CuAu-I-type Ga$_2$AsSb, +3% uniaxial strain along [001] | PBE | strain energy per atom 4.269 meV per atom
Ge2 N4 Si1 (Cc, no. 9) | PBE0@PBE | calculated smallest valence-to-conduction band gap at the same k-point 4.979 eV
chalcopyrite AGSe (I$\bar{4}$2d, no. 122), +0.8% uniaxial strain along [100] | PBE0@PBE | calculated smallest valence-to-conduction band gap at the same k-point 1.900 eV; vs experiment: unstrained AgGaSe2 (chalcopyrite, I-42d): band gap 1.85 eV
Co5 Pd1 (P$\bar{6}$m2, no. 187) | PBE | atomic volume 11.8 A^3/atom
Li8WO6 (R-3) | PBEsol | E$_f$ -1.88 eV atom⁻¹
MgZn2O3 (Imm2) | PBE | frequency of the lowest Γ-point optical mode (negative values denote imaginary frequencies) 115.7 cm-1 | average high-frequency dielectric constant 4.124 | mean long-wavelength refractive index 2.031
Al5 In1 N6 (R32, no. 155) | MACE-MPA-0+D3(BJ) (machine-learned potential) | atomic volume 10.6 A^3/atom
Ga1 N4 Sc3 (Fmmm, no. 69) | PBEsol | atomic volume 10.8 A^3/atom
NdMn2Si2 (I4/mmm) | r²SCAN | average DOS within approximately ±0.2 eV of the Fermi level 0.626 states/eV per atom | degree of spin polarisation around E$_F$ -30.65 % | maximum local spin moment 2.669 μ_B; vs experiment: ordered moment 2.83 μB (for Nd, 1.6 K, neutron diffraction)
C2 Ta1 Ti1 (Pmmn, no. 59), +3% shear strain between [001] and [100] | r²SCAN | mean NN distance 2.148 Å | shortest Ta–neighbor distance in the first coordination shell 2.162 Å | distance from Ta to its farthest first-shell neighbor 2.255 Å
InTe (indium monotelluride), isolated sheet | PBE0@PBE | CBM depth below vacuum 3.59 eV
Cd1 O6 Zn5 (Pmm2, no. 25) | PET-OMAD-S (machine-learned potential) | atomic volume 12.4 A^3/atom
Al2 Ni1 Rh1 (P4/mmm, no. 123), at 1.5 GPa | PBEsol | atomic volume 12.5 A^3/atom
Al1 In3 P2 Sb2 (R3m, no. 160), +1% uniaxial strain along [11-20], other dimensions held | SevenNet-l3i5+D3(BJ) (machine-learned potential) | strain energy per atom 0.650 meV per atom | tension-positive uniaxial stress 0.745 GPa
PbCd2SSe2 (P-3m1), +3.6% biaxial strain in the (0001) plane | WC (remark: without LO-TO splitting) | highest-frequency Γ mode without LO–TO splitting 201 cm-1
TiCo6Ge4Si2 (P-6m2) | LDA (VWN) | average DOS within approximately ±0.4 eV of the Fermi level 0.751 states/eV per atom
Ga1 In1 O3 (R$\bar{3}$c, no. 167), on the lattice of InAlO3 | PBEsol | calculated bandgap energy 2.02 eV; vs experiment: unstrained Ga1 In1 O3 (β-Ga2O3 type, C2/m): band gap 3.3 eV (approximate)
In1 Ni2 O6 Sb1 (R3, no. 146) | r²SCAN | calculated smallest valence-to-conduction band gap at the same k-point 1.423 eV
Au2 Mn1 (I4/mmm, no. 139) | r²SCAN | magnetic moment 1.40 μ_B/atom; vs experiment: saturation moment per atom 1.16 μB (in a saturating field, field-induced ferromagnetic state, above 20 kOe)
Ge3 N8 Si3 (C2, no. 5) | SevenNet-l3i5 (machine-learned potential) (remark: without LO-TO splitting) | highest-frequency Γ mode without LO–TO splitting 894 cm-1
Al1 Ga1 In1 Sb3 (P3m1, no. 156) | RPBE (remark: doubtful: it includes the strain energy of another functional's geometry) | E$_f$ -0.16 eV atom⁻¹
Na$_3$SbS$_3$ (sodium thioantimonite) (R3c, no. 161) | PET-OMAD-S (machine-learned potential) | stiffness matrix element C44 17.30 GPa | VRH Poisson's ratio 0.246 | longitudinal sound velocity v$_l$ (polycrystalline) 3.964 km/s | v$_t$ (polycrystal) 2.300 km/s | θ$_D$ from the mean sound velocity 269.3 K
Hf1 O4 W1 (Pmn2$_1$, no. 31), -1.2% biaxial strain in the (001) plane | PET-OMat-S (machine-learned potential) (remark: doubtful: it relaxed to a cell whose proportions differ from the given one's by over 8%) | strain energy per atom 3.018 meV per atom | avg. in-plane stress (+ = tension) -3.223 GPa
Se1 Te1 V1, isolated sheet, on the lattice of MoSeTe | PBE | CBM depth below vacuum 5.04 eV